Simulation summary

TaNbCN (space group P3m1, No. 156), uniaxially strained by +2.4% along [0001] by r²SCAN -> lattice parameter a 2.989 angstrom, unit-cell edge length c 5.869 angstrom, D_calc 10.97 g/cm^3, average nearest-neighbor distance 2.255 angstrom, shortest N–neighbor distance in the first coordination shell 2.268 angstrom, longest N–X distance (X = first-shell neighbor) 2.287 angstrom
LaBiTi2O6 (space group P4/mmm, No. 123) by GGA-PBEsol -> lattice parameter a 3.906 angstrom, unit-cell edge length c 7.933 angstrom, D_calc 7.402 g/cm^3, average nearest-neighbor distance 2.115 angstrom, shortest Ti–neighbor distance in the first coordination shell 1.958 angstrom, longest Ti–X distance (X = first-shell neighbor) 2.007 angstrom
BaSrHgAs2 (space group P3m1, No. 156) by GGA-PBEsol -> lattice parameter a 4.608 angstrom, unit-cell edge length c 8.151 angstrom, D_calc 6.375 g/cm^3, average nearest-neighbor distance 2.987 angstrom
SnNbTe4 (space group P-6m2, No. 187), at a pressure of 4 GPa by rev-vdW-DF2 -> lattice parameter a 3.592 angstrom, unit-cell edge length c 14.17 angstrom, D_calc 7.574 g/cm^3, average nearest-neighbor distance 2.914 angstrom, ⟨dNN⟩ (Sn site, 6-fold coordination) 3.046 angstrom
monoclinic WP2, uniaxially strained by +2% along [001] by GGA-PBEsol -> lattice parameter a 8.458 angstrom, lattice constant b 3.135 angstrom, unit-cell edge length c 7.601 angstrom, D_calc 9.331 g/cm^3, average nearest-neighbor distance 2.383 angstrom, shortest P–neighbor distance in the first coordination shell 2.191 angstrom [experiment: WP2 (alpha, monoclinic OsGe2-type, C2/m): a = 8.49, b = 3.162, c = 7.456 Å (single crystal, single-crystal X-ray diffraction, on the paper's own axes); unstrained WP2 (α, C2/m): density 9.3 g/cm³]
WMo7N8 (space group Cm, No. 8) by GGA-PBE -> lattice parameter a 9.968 angstrom, lattice constant b 5.735 angstrom, unit-cell edge length c 5.667 angstrom, D_calc 9.918 g/cm^3, average nearest-neighbor distance 2.153 angstrom, β angle of the conventional unit cell 90.03 degrees
ScIn2GaO6 (space group R3, No. 146) by LDA -> lattice parameter a 5.288 angstrom, unit-cell edge length c 14.09 angstrom, D_calc 6.430 g/cm^3, average nearest-neighbor distance 2.014 angstrom
Cd2ZnTe3 (space group I-4m2, No. 119), biaxial ε∥ = -2%, (001) plane by GGA-PBE -> lattice parameter a 4.466 angstrom, unit-cell edge length c 19.88 angstrom, D_calc 5.638 g/cm^3, average nearest-neighbor distance 2.756 angstrom, shortest Zn–neighbor distance in the first coordination shell 2.685 angstrom, longest Zn–X distance (X = first-shell neighbor) 2.685 angstrom
rutile TiO2 (space group P42/mnm) by GGA-PBEsol -> lattice parameter a 4.594 angstrom, unit-cell edge length c 2.943 angstrom, D_calc 4.270 g/cm^3, average nearest-neighbor distance 1.944 angstrom, shortest O–neighbor distance in the first coordination shell 1.944 angstrom, longest O–X distance (X = first-shell neighbor) 1.978 angstrom [experiment: a = 4.594, c = 2.959 Å (rutile), density 4.2 g/cm³ (rutile)]
Zr5CrSb9 (space group P4/n, No. 85) by GGA-PBE -> lattice parameter a 9.064 angstrom, unit-cell edge length c 8.696 angstrom
TaVMoO8 (space group Cm, No. 8), uniaxially strained by -2% along [001] by r²SCAN -> lattice parameter a 20.00 angstrom, lattice constant b 3.744 angstrom, unit-cell edge length c 3.878 angstrom, D_calc 5.212 g/cm^3, average nearest-neighbor distance 1.785 angstrom, shortest V–neighbor distance in the first coordination shell 1.597 angstrom
InAgF2Cl2 (space group P4mm, No. 99), at a pressure of 1 GPa by PBE+D3(BJ) -> lattice parameter a 3.683 angstrom, unit-cell edge length c 7.754 angstrom, D_calc 5.236 g/cm^3, average nearest-neighbor distance 2.424 angstrom, shortest F–neighbor distance in the first coordination shell 2.115 angstrom, longest F–X distance (X = first-shell neighbor) 2.115 angstrom
TaNbRu2 (space group P4/mmm, No. 123) by GGA-PBEsol -> lattice parameter a 3.031 angstrom, unit-cell edge length c 6.770 angstrom, D_calc 12.71 g/cm^3, average nearest-neighbor distance 2.698 angstrom, shortest Ta–neighbor distance in the first coordination shell 2.663 angstrom, longest Ta–X distance (X = first-shell neighbor) 2.663 angstrom
CoFe (space group P-6m2) by GGA-PBE -> lattice parameter a 2.499 angstrom, unit-cell edge length c 4.200 angstrom, D_calc 8.390 g/cm^3, average nearest-neighbor distance 2.499 angstrom, shortest Fe–neighbor distance in the first coordination shell 2.499 angstrom, longest Fe–X distance (X = first-shell neighbor) 2.548 angstrom [experiment: CoFe (wairauite, Pm-3m): density 8.2 g/cm³]
Mn5CdSe (space group P4/mmm, No. 123), biaxial ε∥ = -0.8%, (001) plane by GGA-PBEsol -> lattice parameter a 3.790 angstrom, unit-cell edge length c 6.879 angstrom, D_calc 7.833 g/cm^3, average nearest-neighbor distance 2.502 angstrom, shortest Cd–neighbor distance in the first coordination shell 2.680 angstrom, longest Cd–X distance (X = first-shell neighbor) 2.695 angstrom
Nb8Al2C3N3 (space group P-3m1, No. 164), uniaxially strained by +0.75% along [0001] by GGA-PBE -> lattice parameter a 3.113 angstrom, unit-cell edge length c 24.55 angstrom, D_calc 7.053 g/cm^3, average nearest-neighbor distance 2.271 angstrom, shortest Nb–neighbor distance in the first coordination shell 2.145 angstrom, longest Nb–X distance (X = first-shell neighbor) 2.270 angstrom
RbKS3 (space group Cmc21, No. 36), uniaxially strained by -3% along [001] by GGA-PBEsol -> lattice parameter a 7.396 angstrom, lattice constant b 10.11 angstrom, unit-cell edge length c 7.252 angstrom, D_calc 2.705 g/cm^3, average nearest-neighbor distance 2.529 angstrom, shortest K–neighbor distance in the first coordination shell 3.126 angstrom
Ge5SSe4 (space group Immm, No. 71) by r²SCAN -> lattice parameter a 3.940 angstrom, lattice constant b 5.577 angstrom, unit-cell edge length c 19.69 angstrom, D_calc 5.457 g/cm^3, average nearest-neighbor distance 2.767 angstrom
Ti3MoN2 (space group Imm2, No. 44), biaxial ε∥ = -1%, (001) plane by GGA-PBE -> lattice parameter a 4.126 angstrom, lattice constant b 4.148 angstrom, unit-cell edge length c 8.708 angstrom, D_calc 5.963 g/cm^3, average nearest-neighbor distance 2.039 angstrom, shortest Mo–neighbor distance in the first coordination shell 2.070 angstrom
HfZrV2W2 (space group Pmma) by LDA -> lattice parameter a 5.189 angstrom, lattice constant b 5.210 angstrom, unit-cell edge length c 7.307 angstrom, D_calc 12.43 g/cm^3, average nearest-neighbor distance 2.732 angstrom
SrRuO3 (space group Imma) by GGA-PBEsol -> lattice parameter a 5.487 angstrom, lattice constant b 7.777 angstrom, unit-cell edge length c 5.588 angstrom, D_calc 6.593 g/cm^3, average nearest-neighbor distance 2.073 angstrom, minimum pair distance r_min around Ru sites 1.979 angstrom [experiment: SrRuO3 (orthorhombic, Pnma): density 6.484 g/cm³]
ZrWSn2Se4S4 (space group C2/m), +0.75% biaxial strain in the (100) plane by r²SCAN -> lattice parameter a 12.88 angstrom, lattice constant b 7.821 angstrom, unit-cell edge length c 7.291 angstrom, D_calc 5.176 g/cm^3, average nearest-neighbor distance 2.538 angstrom, shortest Zr–neighbor distance in the first coordination shell 2.595 angstrom
PdCo5 (space group P-6m2) by GGA-PBE -> lattice parameter a 2.574 angstrom, unit-cell edge length c 12.34 angstrom, D_calc 9.401 g/cm^3, average nearest-neighbor distance 2.480 angstrom
B20 CoGe by LDA -> lattice parameter a 4.532 angstrom, D_calc 9.386 g/cm^3, average nearest-neighbor distance 2.344 angstrom [experiment: a = 4.637 Å (FeSi type (B20)); CoGe (Ni3Sn4 type, C2/m): density 8.24 g/cm³ (pycnometric)]
Rb3VSe4 (space group I-42m, No. 121) by GGA-PBE -> lattice parameter a 7.300 angstrom, unit-cell edge length c 13.51 angstrom, D_calc 2.876 g/cm^3, average nearest-neighbor distance 2.722 angstrom
Er2GdAl2 (space group Pnnm) by PBE+U -> lattice parameter a 8.198 angstrom, lattice constant b 8.226 angstrom, unit-cell edge length c 7.613 angstrom
YTiGe (space group P4/nmm, No. 129), biaxial ε∥ = +1.2%, (001) plane by GGA-PBEsol -> lattice parameter a 4.059 angstrom, unit-cell edge length c 7.525 angstrom, D_calc 5.608 g/cm^3, average nearest-neighbor distance 2.811 angstrom, shortest Ge–neighbor distance in the first coordination shell 2.732 angstrom, longest Ge–X distance (X = first-shell neighbor) 3.114 angstrom [experiment: unstrained YTiGe (P4/nmm): a = 4.049, c = 7.63 Å (diffraction)]
AlBN2 (space group P-6m2, No. 187) by rVV10 -> lattice parameter a 2.894 angstrom, D_calc 2.303 g/cm^3, average nearest-neighbor distance 1.671 angstrom
GaAlN2 (space group P3m1, No. 156) by GGA-PBEsol -> lattice parameter a 3.147 angstrom, unit-cell edge length c 10.18 angstrom, D_calc 4.744 g/cm^3, average nearest-neighbor distance 1.911 angstrom, shortest Al–neighbor distance in the first coordination shell 1.898 angstrom, longest Al–X distance (X = first-shell neighbor) 1.908 angstrom
TiMoCN (space group P3m1), +0.5% uniaxial strain along [0001] by GGA-PBE -> lattice parameter a 2.944 angstrom, unit-cell edge length c 5.514 angstrom, D_calc 6.815 g/cm^3, average nearest-neighbor distance 2.156 angstrom, shortest Mo–neighbor distance in the first coordination shell 2.172 angstrom, longest Mo–X distance (X = first-shell neighbor) 2.243 angstrom
CoPtSi2 (space group P21, No. 4), biaxial ε∥ = -1%, (001) plane by GGA-PBE -> lattice parameter a 4.541 angstrom, lattice constant b 4.629 angstrom, unit-cell edge length c 4.877 angstrom, D_calc 10.05 g/cm^3, average nearest-neighbor distance 2.361 angstrom, shortest Pt–neighbor distance in the first coordination shell 2.432 angstrom
GePbO2 (space group P4mm, No. 99), at a pressure of 3 GPa by GGA-PBEsol -> lattice parameter a 3.706 angstrom, unit-cell edge length c 4.358 angstrom, D_calc 8.649 g/cm^3, average nearest-neighbor distance 2.111 angstrom, ⟨dNN⟩ (Ge site, 4-fold coordination) 2.038 angstrom